According to DFT-PBEsol, Re_Hg in tiemannite (mercuric selenide) (1 out of 16) (remark: doubtful: the moment doesn't fit the electron count, so bands are partly filled on this k-mesh) has a net magnetic moment of the simulation cell (spin only) of 0.680 μB and a max. atomic spin moment m_s of 0.138 μB.
At the DFT-r2SCAN level, neutral V_Rb in RbHg2F5 (No. 71) (calculated in a cell of 32 atoms) shows an average outward relaxation of the first-neighbor shell around the defect of 0.133 Å and a greatest distance moved by any host atom of 0.152 Å.
At the DFT-HSE06 level, TaZn3(10-11) surface (No. 194) (9.4 Å thick) shows a D(E) averaged from about 0.2 eV below to about 0.2 eV above E_F of 0.461 states/eV per atom.
At the DFT-HSE06 level, La2YGa6 (No. 166) shows an incompressibility of 74 GPa.
According to r²SCAN+rVV10, Ge3Si2C (No. 156) (remark: doubtful: it includes the strain energy of another functional's geometry) has a formation energy per atom of 0.4 eV atom⁻¹.
At the r²SCAN+D3(BJ) level, Mo2SiGe3 (No. 8) shows a calculated band gap of 0.0 eV.
According to optB86b-vdW, Ru_Fe (site 3 of 3) in W2Fe3Al2 (No. 160) (1 out of 12) (remark: doubtful: it includes the strain energy of another functional's geometry) has a substitution energy E_sub of 0.1 eV.
According to PBEsol+D3(BJ), Sn_Se in Ag3NO3Se (No. 161) (1 out of 4) (remark: doubtful: the moment doesn't fit the electron count, so bands are partly filled on this k-mesh) has a calculated widest gap in the density of states around E_F of 0.410 eV and a calculated gap between the highest occupied and lowest unoccupied levels of 0.000 eV.
According to SOGGA, Sn_Si in SrPt3Si2 (No. 191) (1 out of 12) has a D(E) averaged from about 0.4 eV below to about 0.4 eV above E_F of 0.489 states/eV per atom.
According to DFT-r2SCAN, CdZn4SeTe4(100) surface (No. 44) (8.6 Å thick) has a γ_surf of 0.3 J m-2.
According to DFT-PBEsol, FeCo2Ni4 (R3m) has an a of 2.452 Å, a lattice parameter c of 42.34 Å, a density ρ of 9.233 g cm⁻³, an average distance from each atom to its closest neighbor of 2.449 Å and a smallest interatomic separation of 2.441 Å.
At the DFT-HSE06 level, hexagonal diamond elemental silicon shows a calculated band gap of 1.0 eV. Experiment gives it a band gap of 1.2 eV (4-layer polytype, optical transmission).
According to vdW-DF3-opt1, YScO4(010) surface (No. 8) (8.9 Å thick) (remark: doubtful: it includes the strain energy of another functional's geometry) has a γ_surf of 1.5 J m-2.
At the SevenNet-0 (machine-learned potential) level, S_Se (4-fold site) in zirconium(IV) selenide (No. 29) (1 out of 16) shows a substitution energy E_sub of -0.2 eV.
According to optB88-vdW, CsCaSbBr6(11-20) surface (No. 149) (11.0 Å thick) has a CBM depth below vacuum of 4.2 eV.
At the GFN1-xTB (tight binding) level, Nb2MoWSe8 (No. 6) (remark: doubtful: it relaxed to a cell whose proportions differ from the given one's by over 8%) shows a volume per atom of 18 Å^3/atom.